[r2SCAN+U] La₂Mo₂O₇ (Pnnm): V/N = 13.4 Å³ per atom [measured: volume = 13.05 Å³/atom (diffraction)]
[vdW-DF3-opt2] Sb₃TeBr₇ (P3m1): formation energy per atom = -0.51 eV per atom
[r²SCAN] Sc₄V₆C₉ (Cm), (510)-oriented surface: surface energy γ = 1.34 J/m²
[HSE06] ordered Ge₀.₅Si₀.₅ (P3̄m1): theoretical band gap = 0.73 eV [measured: Ge0.5Si0.5 (alloy, amorphous): optical gap = 1.45 eV (film, hydrogenated a-Si,Ge:H, about 50 at.% Ge, glow discharge, Tauc plot)]
[r²SCAN] Er₃Zn₄Si₄ (P6̄m2): formation energy per atom = -0.52 eV per atom
[r2SCAN+rVV10] Ni5Zn3GaAs (P4mm): V/N = 12.3 Å³ per atom
[r²SCAN] cadmium uranate (CdUO₄) (Cmmm): weighted surface energy γ̄ (Wulff shape) = 0.68 J/m², dominant facet family's share of the equilibrium crystal shape (ECS) area = 46 %, flatness of the equilibrium crystal habit = 2.01, elongation of the Wulff shape = 1.01, sphericity of the Wulff shape = 0.84, formation energy at a particle size of 5 nm = -2.571 eV per atom
[r²SCAN] Ti₂Nb₃S₂ (I4/mmm): dominant facet family's share of the equilibrium crystal shape (ECS) area = 88 %, flatness of the equilibrium crystal habit = 14.37, elongation of the Wulff shape = 1, sphericity of the Wulff shape = 0.37
[r²SCAN] Ta₃BeB₅ (P6̄2m): rigidity modulus = 241 GPa, E = 568 GPa
[r2SCAN+rVV10] Hf2ZrO5Se (P21/c), (100) surface: ionization potential = 6.89 eV
[band alignment (HSE06, as a correction to r2SCAN+rVV10)] LiMg10O9(OH)F2 (R-3m), (0001) surface, against: CdTe: HSE06 conduction band offset relative to CdTe for the most stable surface = 1.37 eV, hybrid-functional (HSE06) hole barrier ΔE_v from CdTe for the most stable surface = 3.47 eV, barrier height min(Φ_e, Φ_h) from CdTe at the HSE06 level = 1.37 eV
[r²SCAN] Rb₄Hf₂B₇N₇F₁₂ (P3): density ρ = 3.69 g/cc, E_compound − E_competing phases = 33 meV per atom, cohesive energy (E_coh) = 5.87 eV per atom